[GGA-PBE] AgAlSSe [R3m], +3% biaxial strain in the (0001) plane: lowest optical phonon frequency at Γ (imaginary shown as negative) = 49.94 cm-1
[r²SCAN] Ta2MoSi6 [C222, No. 21]: density of electronic states g(E) within roughly 0.2 eV on either side of the Fermi level = 0.286 states/eV per atom
[WC] δ-AuSn [P6_3/mmc, No. 194]: density of electronic states g(E) within roughly 0.2 eV on either side of the Fermi level = 0.323 states/eV per atom, Fermi velocity averaged over the Fermi surface = 11.60 10⁵ m/s
[PET-MAD-S 1.6 (machine-learned potential)] In2GaP3 [I-4m2], -3% biaxial strain in the (110) plane: lowest optical phonon frequency at Γ (imaginary shown as negative) = 64.88 cm-1
[GLLB-SC] CdPtF6 [R-3m] (remark: doubtful): harmonic average of the effective mass of holes over crystal directions = 6.988 m0
[SevenNet-0 (machine-learned potential)] zinc metasilicate (ZnSiO3) [Ibam, No. 72], +1% axial strain along [010] at fixed cross-section (remark: doubtful): energy difference ΔE with respect to the unstrained lattice = 0.532 meV per atom, axial stress under uniaxial loading (tensile positive) = 1.211 GPa
[GGA-PBEsol] GeSi11 [P3m1, No. 156]: single-crystal elastic constant C33 = 188.8 GPa, single-crystal elastic constant C44 = 55.11 GPa
[r²SCAN] MnAu [Pm-3m], on the lattice of MnZn: magnetic moment = 2.1 μB/atom
[r²SCAN] SrAl2PbO6 [P4/mmm, No. 123], P = 1.5 GPa: unit-cell parameter a = 3.777 Å, lattice parameter c = 7.455 Å, mass per unit volume = 6.945 g/cm³, average nearest-neighbour interatomic distance = 2.028 Å
[GGA-PBE] B1 silver chloride, (111)-plane biaxial strain: -3%, cell clamped out of plane: static dielectric constant ε0 = 11; vs measured: unstrained AgCl (Fm-3m): static permittivity = 11.15 (295 K)
[GGA-PBEsol] Sc5Al2P7 [C2/m], -2% biaxial strain in the (010) plane: computed band gap = 0.0 eV
[GFN1-xTB (tight binding)] Si3Ge2Sn [P3m1], +2.4% biaxial strain in the (10-10) plane: energy difference ΔE with respect to the unstrained lattice = 11.19 meV per atom, mean in-plane stress σ∥ (positive = tensile) = 2.958 GPa
[rev-vdW-DF2] GeBi2Sb2Te7 [P-3m1, No. 164]: unit-cell parameter a = 4.347 Å, lattice parameter c = 23.76 Å, mass per unit volume = 6.950 g/cm³, average nearest-neighbour interatomic distance = 3.059 Å, minimum first-shell distance around Sb = 3.031 Å, distance from Sb to its farthest first-shell neighbor = 3.201 Å
[r²SCAN] Na4LiF5 [I4/mmm]: computed band gap = 7.3 eV
[GGA-PBE] lithium zinc antimonide (LiZnSb) [P4/nmm, No. 129], ε_biax = +1.5% in the (100) plane (remark: doubtful): density of electronic states g(E) within roughly 0.2 eV on either side of the Fermi level = 0.077 states/eV per atom, mean in-plane stress σ∥ (positive = tensile) = 1.158 GPa
[PBE0] Sc2Ga3AlN6 [P3m1]: computed minimum vertical band gap = 3.881 eV
[GGA-PBEsol] MgSeO4 [Cmcm]: computed band gap = 3.1 eV
[GGA-PBE] epsilon-iron monosilicide [P2_13, No. 198]: V/N = 11 Å3/atom
[GLLB-SC] ordered PbS0.5Te0.5 [Pmm2, No. 25], ε_biax = +1.5% in the (100) plane: harmonic average of the effective mass of holes over crystal directions = 0.162 m0
[LDA] Ag5F3I2 [Immm, No. 71], P = 1.5 GPa: V/N = 18 Å3/atom
[PET-OMat-S (machine-learned potential)] fcc nickel: V/N = 11 Å3/atom; vs measured: volume = 10.94 Å³/atom (293 K, diffraction)
[PET-OMat-S (machine-learned potential)] In2AlAs3 [I-4m2, No. 119], ε_biax = -2.4% in the (110) plane (remark: without LO-TO splitting): highest optical phonon frequency at Γ = 336 cm-1
[GGA-PBE] Ni2CoPd [P4/mmm, No. 123] (remark: without LO-TO splitting): highest optical phonon frequency at Γ = 262 cm-1
[MS2] Ti4Nb2CN5 [P-3m1, No. 164], lattice parameters set to Hf4Nb2CN5 values: computed band gap = 0.0 eV
[PBE+D3(BJ)] Zn2AsBr [P2, No. 3], ε_biax = +1.6% in the (001) plane: CBM effective mass = 0.09 m0
[HSE] ordered Cd0.25Zn0.75S [P3m1, No. 156], ε_biax = +2% in the (0001) plane: computed band gap = 2.8 eV; vs measured: Cd0.25Zn0.75S (alloy, P63mc): band gap = 3.2 eV (film, optical absorption)
[MACE-MPA-0 (machine-learned potential)] InAl2As3 [P3m1, No. 156]: bulk modulus B = 67 GPa
[Stillinger-Weber (force field)] CdZnSeTe [P3m1], +2.4% uniaxial strain along [11-20] (remark: without LO-TO splitting): highest optical phonon frequency at Γ = 299 cm-1
[mBJ] Y3Al4N7 [C2/m, No. 12]: harmonic average of the effective mass of holes over crystal directions = 0.705 m0
[r²SCAN] ordered Ge0.25Si0.75 [P3m1, No. 156] (remark: without LO-TO splitting): highest optical phonon frequency at Γ = 501 cm-1; vs measured: Ge0.25Si0.75 (diamond-type random alloy, Fd-3m): highest zone-centre phonon = 502 cm⁻¹ (film, 300 K, Raman scattering)
[r²SCAN] Sr3HfMoO7 [I4mm] (remark: doubtful: it includes the strain energy of another functional's geometry): heat of formation = -3.2 eV atom⁻¹
[LDA] Pb2HgSn2Te5 [P4mm]: V/N = 30 Å3/atom